Computed values

orthorhombic SiSe2 (Ibam) by r2SCAN+D3(BJ) → volume 28 Å³ per atom [experiment: volume = 28.25 Å³/atom (diffraction)]
ZrCuSi (#194) by r2SCAN → volume 16 Å³ per atom
Ru4CuGa5 (#123) by r2SCAN+SOC → volume 13 Å³ per atom
Ga2AlSbSe3 (#8) by HSE06 → volume 27 Å³ per atom
FeRh4Si2 (#166) by TPSS → volume 14 Å³ per atom
AgMnZnAsTe4 (#82) by BEEF-vdW → volume 33 Å³ per atom
PdAu4Ag (#216) by LDA → volume 18 Å³ per atom
9R-BaRuO3 (#166), +1% isotropic strain within the (0001) plane by SevenNet-0 (machine-learned potential) → volume 15 Å³ per atom [experiment: unstrained BaRuO3 (R-3m): volume = 13.78 Å³/atom (diffraction)]
ZnTiN2 (I-42d) by MS1 → volume 12 Å³ per atom
In2B2PAs3 (Cm), -1.5% biaxial strain in the (010) plane by PET-OMAD-S (machine-learned potential) → volume 19 Å³ per atom
CsNa2SbSe4 (#121), uniaxial strain ∥ [100]: +1.6% by mBEEF → volume 35 Å³ per atom
BaLaAl2O6 (#123) by PBEsol → volume 11 Å³ per atom
Li3Ge (Fm-3m) by r2SCAN → volume 15 Å³ per atom
Mn4AgC2As (P-6m2) by HSE06 (remark: doubtful) → volume 13 Å³ per atom
Ag3Cu3Sn2 (#160), under 1.5 GPa by PBEsol → volume 16 Å³ per atom
KAgCdS2 (P2/c) by HSE06 → volume 28 Å³ per atom